{"compound": "SnGe7", "space_group": "P-4m2, No. 115", "method": "HSE06 hybrid DFT", "theoretical Eg^dir [eV]": 0.239, "experiment": "SnGe7 (alloy, Fd-3m): band gap 0.44 eV (film, 295 K, micro-photoluminescence peak of the direct band-edge emission)"}
{"compound": "MgCuZn3O5", "space_group": "Imm2", "method": "SOGGA", "volume [Å³/atom]": 11.7}
{"compound": "tetragonal TaNi3", "system": "-3.6% isotropic strain within the (001) plane", "method": "PET-OMat-S (machine-learned potential)", "total energy per atom referenced to zero strain [meV atom⁻¹]": 35.75, "average in-plane normal stress (+ tensile, − compressive) [GPa]": -13.72}
{"compound": "Ba2Pd2Ag", "space_group": "C2/m", "method": "GGA-PBEsol", "volume [Å³/atom]": 25.6}
{"compound": "Ni2In3", "space_group": "P-3m1, No. 164", "method": "HSE06 hybrid DFT", "remark": "without LO-TO splitting", "highest Γ-point phonon frequency [1/cm]": 208}
{"compound": "Zn2Zr3O8", "space_group": "C2/m, No. 12", "method": "SevenNet-0 (machine-learned potential)", "remark": "without LO-TO splitting", "highest Γ-point phonon frequency [1/cm]": 635}
{"compound": "Pb3O4", "space_group": "Pbam", "system": "+4.5% uniaxial strain along [010]", "method": "HSE06 hybrid DFT", "theoretical energy gap [eV]": 1.83, "experiment": "unstrained Pb3O4 (red lead, P42/mbc): band gap 2.14 eV"}
{"compound": "Cd2AsI", "space_group": "I-42d, No. 122", "system": "pressure: 1 GPa", "method": "GGA-PBEsol", "lowest q = 0 optical phonon frequency ν_opt (minus sign if imaginary) [1/cm]": 24.79}